Measurements on NaO (P-62m) find a volume of 12.40 Å³/atom (diffraction). Calculations on NaO (#194) with DFT (r2SCAN) yield a mean atomic volume of 12.2 Å³/atom.
Calculations on GaAl3As2PBi (#8) with PET-OMAD-S (machine-learned potential) yield a mean atomic volume of 24.2 Å³/atom.
Calculations on Sc3PdGa2 (#123) with DFT (r2SCAN) yield a mean atomic volume of 18.4 Å³/atom.
In experiments on Cs2SnCl6 (Fm-3m), the volume is 30.97 Å³/atom (diffraction). With r²SCAN+SOC, we obtain for Cs2SnCl6 (#164) a mean atomic volume of 31.5 Å³/atom.